platinum diarsenide [#205] by MS2 -> P-wave velocity 5.18 km s⁻¹, shear sound velocity 3.04 km s⁻¹, characteristic Debye temperature Θ 383 K [lab value: Debye temperature 325 K (approximate)]
CsSCN [Pnma] by r²SCAN+D4 -> P-wave velocity 2.66 km s⁻¹, shear sound velocity 1.33 km s⁻¹, characteristic Debye temperature Θ 146 K [lab value: Debye temperature 132 K (from elastic constants, from room-temperature ultrasonic elastic constants)]
C15 HfZn2 [#227] by DFT-LDA -> P-wave velocity 4.49 km s⁻¹, shear sound velocity 2.46 km s⁻¹, characteristic Debye temperature Θ 330 K [lab value: Debye temperature 289 K (cubic Laves phase, MgCu2 type, polycrystal, calorimetric, at 0 K, zero field)]
CrB-type niobium monoboride by r²SCAN+D4 -> P-wave velocity 8.61 km s⁻¹, shear sound velocity 5.31 km s⁻¹, characteristic Debye temperature Θ 776 K [lab value: Debye temperature 566 K (calorimetric, traces of Nb3B2, low-temperature specific heat)]
LaNi12B6 [#36] by revPBE+D3 -> P-wave velocity 6.63 km s⁻¹, shear sound velocity 3.63 km s⁻¹, characteristic Debye temperature Θ 560 K
columbium by PBE+D3 -> P-wave velocity 5.02 km s⁻¹, shear sound velocity 1.85 km s⁻¹, characteristic Debye temperature Θ 233 K [lab value: longitudinal speed of sound 4.986 km/s (298 K, quasi-isotropic), transverse speed of sound 2100 m/s, or 2.1 km/s (bcc), Debye temperature 275 K (low-temperature value)]
GdAgGe [#189] by r²SCAN+rVV10 -> P-wave velocity 4.29 km s⁻¹, shear sound velocity 2.47 km s⁻¹, characteristic Debye temperature Θ 296 K
dimagnesium silicide [#225] by RPBE -> P-wave velocity 7.57 km s⁻¹, shear sound velocity 4.79 km s⁻¹, characteristic Debye temperature Θ 559 K [lab value: Debye temperature 398 K]
beta-pyrochlore CsOs2O6 by rVV10 -> P-wave velocity 5.69 km s⁻¹, shear sound velocity 3.29 km s⁻¹, characteristic Debye temperature Θ 439 K [lab value: Debye temperature 232 K (β-pyrochlore)]
hcp titanium by rVV10 -> P-wave velocity 6.25 km s⁻¹, shear sound velocity 3.21 km s⁻¹, characteristic Debye temperature Θ 413 K [lab value: longitudinal speed of sound 6260 m/s, or 6.26 km/s (293 K), transverse speed of sound 3125 m/s, or 3.125 km/s (298 K), Debye temperature 420 K (α, calorimetric)]
hexagonal Sc3In by rev-vdW-DF2 -> P-wave velocity 5.12 km s⁻¹, shear sound velocity 2.96 km s⁻¹, characteristic Debye temperature Θ 346 K [lab value: Debye temperature 343 K (from elastic constants, sound velocity)]
thulium nickel borocarbide [#139] by vdW-DF3-opt2 -> P-wave velocity 5.96 km s⁻¹, shear sound velocity 3.01 km s⁻¹, characteristic Debye temperature Θ 453 K [lab value: TmNi2B2C (phase not stated): Debye temperature 320 K (1.5 to 400 K, calorimetric, specific heat)]
SrAuSi3 [#107] by rVV10 -> P-wave velocity 4.52 km s⁻¹, shear sound velocity 2.41 km s⁻¹, characteristic Debye temperature Θ 294 K [lab value: Debye temperature 410 K (polycrystal, calorimetric, low-temperature specific heat)]
Co2SiO4 [Pnma] by r2SCAN meta-GGA -> P-wave velocity 7.02 km s⁻¹, shear sound velocity 3.63 km s⁻¹, characteristic Debye temperature Θ 551 K [lab value: longitudinal speed of sound 7.004 km/s (olivine, single crystal, 298 K, Hill average of single-crystal constants, resonance), transverse speed of sound 3.63 km/s (olivine, 298 K, Hill average from measured single-crystal elastic constants, resonance), Debye temperature 548 K (single crystal, from elastic constants, mean sound speed from measured single-crystal elastic constants)]
full-Heusler Ni2ZrSn by GGA-PBEsol -> P-wave velocity 5.12 km s⁻¹, shear sound velocity 2.41 km s⁻¹, characteristic Debye temperature Θ 322 K [lab value: Debye temperature 318 K (Heusler)]
monoclinic gallium monotelluride by BEEF-vdW -> P-wave velocity 2.17 km s⁻¹, shear sound velocity 1.29 km s⁻¹, characteristic Debye temperature Θ 110 K [lab value: Debye temperature 158 K (monoclinic)]